Computed values

DFT (LDA) predicts that ordered Ta0.75Nb0.25N [No. 5] (+3.38% shear deformation between [010] and [100]) has a computed minimum vertical band gap of 0.688 eV.

DFT-HSE06 gives rutile magnesium difluoride a computed minimum vertical band gap of 9.093 eV. Experiment gives it a band gap of 12.4 eV (reflectance).

GW (G0W0@PBE) gives Sc2GaN3 [No. 139] a computed minimum vertical band gap of 1.561 eV.

DFT (LDA) gives ordered In0.5Ga0.5P [No. 31] (+2% uniaxial strain parallel to [100]) a computed minimum vertical band gap of 0.867 eV. Measurements on unstrained In0.5Ga0.5P (alloy, F-43m) find a band gap of 1.85 eV (direct).

HSE06@PBE predicts that a sheet of BiSbSe3 has a computed minimum vertical band gap of 1.281 eV.

DFT-HSE06 predicts that hafnium dioxide [No. 136] (keeping the TiO2 lattice) has a computed minimum vertical band gap of 5.959 eV. Experimentally, unstrained HfO2 (phase not stated) has a smallest direct gap of 5.9 eV.

DFT-PBE predicts that Zn3GaAlO6 [R3m] (-3% uniaxial strain along [0001]) has a computed minimum vertical band gap of 1.663 eV.

GW (G0W0@PBE) gives Al2O3 [R3m] a computed minimum vertical band gap of 6.593 eV. In the lab, Al2O3 (α (sapphire), R-3c) shows a band gap of 8.8 eV.

mBJ predicts that PbZrO3 [Amm2] has a computed minimum vertical band gap of 3.963 eV.

HSE06@PBE gives ordered Hf0.5Zr0.5SiO4 [No. 82] a computed minimum vertical band gap of 6.719 eV.

HSE06@PBE gives Mg4PdO6 [R-3c] a computed minimum vertical band gap of 3.708 eV.

PBEsol+D3 predicts that ordered Mg0.5Cd0.5Te [No. 122] has a computed minimum vertical band gap of 1.640 eV.